First-principles data

CoKO₂ (space group P4/nmm), +1% biaxial strain in the (001) plane
functional: DFT-PBEsol
remark: not the ground state
lowest optical-branch frequency at the BZ center (negative for an imaginary mode): 96.14 cm⁻¹

Hg₄Mg₂Te₃Se₃ (space group P1)
functional: LAK
conduction-band effective mass: 0.07 m₀

AlGaScN₃ (space group P3m1), -1.5% biaxial strain in the (0001) plane
functional: DFT-PBEsol
strain energy: 8.343 meV/atom
half-trace of the in-plane stress tensor (compression negative): -9.048 GPa

ZrCe₂CaO₆ (space group R-3)
functional: HISS
average volume per atom: 15 Å³/atom

Mg₂CaSbAs (space group P3m1)
functional: hybrid DFT (HSE06)
computed energy gap: 1.6 eV

RuW₃ (space group Pm-3n)
functional: hybrid DFT (HSE06)
average volume per atom: 15 Å³/atom

BiSrNa₂F (space group P4/mmm)
functional: AK13
computed energy gap: 1.7 eV

K₂PF₅ (space group I4mm)
functional: DFT (r2SCAN)
computed smallest valence-to-conduction band gap at the same k-point: 5.545 eV

PtSr₂H₄ (space group I4/mmm)
functional: DFT (r2SCAN)
heat of formation: -0.7 eV per atom

ZnIn3BiTe4 (space group P1)
functional: DFT-PBEsol
average volume per atom: 34 Å³/atom

TaCsOI₃Br (space group P1)
functional: rVV10
remark: without LO-TO splitting
top zone-centre optical mode: 472 cm⁻¹

CaSnSeO6 (space group P312)
functional: DFT-PBEsol
conduction-band effective mass: 0.46 m₀

In4BP3Sb2 (space group Cm)
functional: HSEsol
average volume per atom: 25 Å³/atom

ullmannite-type BiIrSe
functional: DFT-PBEsol
remark: without LO-TO splitting
top zone-centre optical mode: 216 cm⁻¹

RaMgPH (space group P3m1)
functional: rVV10+SOC
lowest optical-branch frequency at the BZ center (negative for an imaginary mode): 117.8 cm⁻¹

InAu (space group P6₃/mmc)
functional: RPA@r2SCAN
heat of formation: -0.2 eV per atom
experimental value: InAu (phase not stated): formation enthalpy -10.8 kcal/mol (298.15 K)

monoclinic wolframite-type CuWO4 (space group P2/c)
functional: hybrid DFT (HSE06)
remark: not the ground state
computed energy gap: 3.1 eV
experimental value: CuWO4 (triclinic, wolframite-related, P-1): band gap 2.3 eV (300 K, optical absorption)

Ru₂SrGeAs (space group I4mm)
functional: hybrid DFT (HSE06)
density of electronic states g(E) within roughly 0.4 eV on either side of the Fermi level: 0.346 states/eV per atom

NiCu₃La₆ (space group Amm2), +1% uniaxial strain along [010]
functional: DFT (r2SCAN)
average volume per atom: 27 Å³/atom

IrPtSi (space group P4/nmm)
functional: DFT (r2SCAN)
density of electronic states g(E) within roughly 0.2 eV on either side of the Fermi level: 0.444 states/eV per atom
free-carrier plasma energy averaged over all directions: 4.752 eV
ω_p (basal plane): 4.812 eV
c-axis Drude plasma frequency: 4.630 eV
(ρλ)_avg over directions: 12.45 10⁻¹⁶ Ω m²
in-plane ρλ product: 11.96 10⁻¹⁶ Ω m²

Ag₂IrHf (space group P4/mmm)
functional: DFT (LDA)
density of electronic states g(E) within roughly 0.2 eV on either side of the Fermi level: 0.775 states/eV per atom
Fermi-surface average of v_F: 3.510 10⁵ m/s

NbZr₂ (space group I4/mmm)
functional: hybrid DFT (HSE06)
density of electronic states g(E) within roughly 0.2 eV on either side of the Fermi level: 1.366 states/eV per atom
Fermi-surface average of v_F: 3.702 10⁵ m/s

Ga₅InTe₃Se₃ (space group Cm), +2% uniaxial strain along [010]
functional: rVV10
average volume per atom: 30 Å³/atom

InSc₂Te₂S₂ (space group C2/m)
functional: TM
remark: doubtful: it includes the strain energy of another functional's geometry
mixing enthalpy with respect to C2/m Sc₃Te₂S₂ and C2/m In₃Te₂S₂: 43.95 meV/atom